Ru7B3 [P63mc] by DFT (r2SCAN) => magnetic moment per atom 0.00 μB/atom
Nb3MoRu [Cmcm] by DFT (r2SCAN) => bulk modulus K 227 GPa
Ir2NbAl [I4/mmm] by DFT (r2SCAN) => volume per atom 15.0 A^3/atom
KNa3WO5 [C2/m] by DFT (r2SCAN) => volume per atom 14.6 A^3/atom; vs experiment: volume = 15.13 Å³/atom (diffraction)
LiMg2Ag2 [Cmcm] by DFT (r2SCAN) => ΔE_f -0.18 eV/atom
BiRu2O6 [P-31m] by hybrid DFT (HSE06) => ΔE_f -1.01 eV/atom
TlIn5S7 [P21/m] by DFT (r2SCAN) => calculated E_g 0.97 eV
Y3In [P63/mmc], (10-12) surface by DFT (r2SCAN) => surface energy σ 1.10 J/m2
Co3NiSi8 [Pm-3m], dilute-limit Pt incorporation by DFT (r2SCAN) => enthalpy of solution of Pt -1.34 eV, enthalpy of solution of Pt at saturation 0.07 eV, relaxation volume of the Pt solute 8.5 Å3
CeTi2O5 [Pmmn] by hybrid DFT (HSE06) => magnetic moment per atom 0.00 μB/atom
Li5Ti7O16 [Pnnm] by DFT (r2SCAN) => maximum on-site magnetic moment 0.31 μB, magnetisation μ_0M 0.00 T, energy gain of the FM state over the most stable alternative spin configuration -9 meV per magnetic atom
ordered Y2Ge0.25Si1.75O7 [Cm] by r2SCAN0 => calculated E_g 7.62 eV
Hf4BN2 [Cmcm] by r2SCAN+rVV10 => calculated density 13.23 g/cm3, energy above the lowest-energy combination of other phases 55 meV per atom, cohesion energy 7.48 eV/atom, density of states at the Fermi level 0.28 per eV per atom
ZrCoGe3 [Cmmm] by DFT (r2SCAN) => magnetic moment per atom 0.00 μB/atom
FeB-type HfSi [Pnma], dilute Bi solute by DFT (PBEsol) => enthalpy of solution of Bi 2.37 eV, enthalpy of solution of Bi at saturation 2.37 eV, relaxation volume of the Bi solute 14.2 Å3
Ba2Rh2Sn [Immm] by DFT (r2SCAN) => calculated density 7.38 g/cm3, energy above the lowest-energy combination of other phases 52 meV per atom, cohesion energy 4.09 eV/atom, density of states at the Fermi level 0.88 per eV per atom
Mn2Co3Ga [Cmmm] by DFT (r2SCAN) => bulk modulus K 186 GPa
Fe4Ni5 [I4/mmm], (301)-oriented surface by DFT (r2SCAN) => surface energy σ 2.18 J/m2
KNa2GdI6 [R3] by hybrid DFT (HSE06) => calculated E_g 4.21 eV
CaPt4Si2 [P42/mnm], interstitial C by DFT (r2SCAN) => binding energy of a single interstitial C atom -3.09 eV, lattice volume expansion due to a single carbon interstitial 11.9 Å3, change in total cell magnetisation on addition of one carbon atom 0.00 μB
In4Se3 [Pnnm] by r2SCAN+rVV10 => calculated density 5.96 g/cm3, energy above the lowest-energy combination of other phases 9 meV per atom, cohesion energy 3.22 eV/atom
HfZr2O [Pnna], (210)-oriented surface by DFT (r2SCAN) => surface energy σ 1.86 J/m2
Cd3Ga2Te6 [C2], (21-1)-oriented surface by r2SCAN+rVV10 => surface energy σ 0.43 J/m2
Mg2CdSe3 [Cc] by r2SCAN+rVV10, averaged at 300 K => average effective mass of holes 1.16 mₑ